Simulation summary

M'-type yttrium tantalate was studied in PBE0@PBE, where its calculated band-gap energy equals 6.6 eV. In the lab, it shows an optical gap of 5.1 eV (at an unstated temperature, from absorption and luminescence, on a powder).